Simulation summary

At the SOGGA level, Pt₂NiSi₃ [R3m, no. 160] shows a density of states within about 0.2 eV of the Fermi energy of 0.391 states/eV per atom.

According to HSE06 hybrid DFT, Mg2CdHgSeTe3 [Pm] has an a-axis lattice constant of 7.393 Å, a lattice parameter b of 4.529 Å, a cell parameter along the c axis of 7.823 Å, a ρ_calc of 5.220 g/cm3, a mean nearest-neighbor separation of 2.717 Å and a lattice parameter β (conventional cell) of 90.18 degrees.

According to DFT (PBEsol), GdCoC₂ [Cc, no. 9] has a density of states within about 0.2 eV of the Fermi energy of 0.305 states/eV per atom, a spin polarisation near the Fermi level of 8.95 % and a maximum local spin moment of 6.766 μ_B.

According to HSE06 hybrid DFT, La6Zn4CdSi [Cmmm] has a formation enthalpy of -0.40 eV/atom.

At the HLE17 level, TlYbF3 [Pm-3m] shows an electron band mass of 0.55 m₀.

At the HSE06 hybrid DFT level, Mn₄Pd₅ [I4/mmm, no. 139] (lattice fixed to that of Mn₄Co₅) shows a density of states within about 0.2 eV of the Fermi energy of 0.616 states/eV per atom.

According to HSE06+D3(BJ), SeO₃ [P4̄2₁c, no. 114] has a calculated E_g (direct) of 4.362 eV and a 50th-percentile optical transition energy of 9.818 eV.

According to HSE06 hybrid DFT, LaLu2O4 [Cmcm] has a formation enthalpy of -3.34 eV/atom.

At the PET-OMAD-S (machine-learned potential) level, LiF₂H [R3̄m, no. 166] (ε_biax = +3% in the (112̄0) plane) shows a cell volume per atom of 8.8 A^3/atom.

According to MS-PBEl, Nb₂VAu₂ [I4/mmm, no. 139] has a cell volume per atom of 16.6 A^3/atom.

At the EV93 level, ZnGeP₂ [Pmn2₁, no. 31] shows a 50th-percentile optical transition energy of 3.895 eV.

At the MACE-MPA-0 (machine-learned potential) level, Sn₄Pb₂STe₅ [P3m1, no. 156] (+1.5% strain applied along the [112̄0] axis) shows a cell volume per atom of 32.8 A^3/atom.

At the DFT (PBEsol) level, Fe₂Ni₂OsIr₇ [Cmm2, no. 35] shows a magnetic moment of 0.43 μB/atom.

At the WC level, CsNa₂Au₃Sb₂ [R3̄m, no. 166] shows a C33 of 31.30 GPa, a C44 of 22.23 GPa, an isotropic Poisson ratio (VRH) of 0.278, a polycrystalline longitudinal sound velocity of 2.435 km s⁻¹, a transverse acoustic velocity v_T in polycrystalline form of 1.351 km s⁻¹ and a Debye temperature (elastic) of 148.2 K.

According to MACE-MPA-0 (machine-learned potential), wurtzite BeO (+1.8% [112̄0]/[11̄00] shear strain) has a strain energy E_s of 0.927 meV per atom and a stress in shear of 2.344 GPa.

At the DFT (PBEsol) level, Fe₅Co₄Pt [P4/mmm, no. 123] shows a spin polarisation near the Fermi level of -59.13 % and a maximum local spin moment of 2.797 μ_B.

According to HSE06 hybrid DFT, CsKPH₅ [Cm, no. 8] (remark: doubtful) has an electron band mass of 0.86 m₀.

At the PBEsol+DMFT level, WTi₂IrO₈ [Cmm2, no. 35] (+0.75% strain applied along the [001] axis) shows a calculated VBM–CBM gap of 0.00 eV.

According to BEEF-vdW, Mg₂Sc₂S₃Te₂ [P3̄m1, no. 164] has a formation enthalpy of -1.26 eV/atom.

According to r2SCAN+D3(BJ), C₂H₆O₆ [P2₁/c, no. 14] (at p = 3 GPa) (remark: without LO-TO splitting) has a top zone-centre optical mode of 3158 cm⁻¹. Measurements on C2H6O6 (P21/c) at ambient pressure find a highest zone-centre phonon of 3498 cm⁻¹ (295 K, polarized infrared reflectance).

At the optB88-vdW level, TaF₅ [P4/n, no. 85] shows an electron band mass of 2.41 m₀.

According to LAK, TaNbSe5 [Pm] has a density of states within about 0.2 eV of the Fermi energy of 0.581 states/eV per atom.

At the mBEEF level, BaSrTl₂I₆ [R3, no. 146] (+4.5% strain applied along the [0001] axis) shows a hole eff. mass (directional harmonic avg.) of 1.033 m₀, a 50th-percentile optical transition energy of 6.467 eV, a strain energy E_s of 2.465 meV per atom and an axial stress under uniaxial loading (tensile positive) of 0.372 GPa.

At the BEEF-vdW level, KUCuS₃ [Cmcm, no. 63] (+1% strain applied along the [001] axis) shows a magnetic moment of 0.33 μB/atom.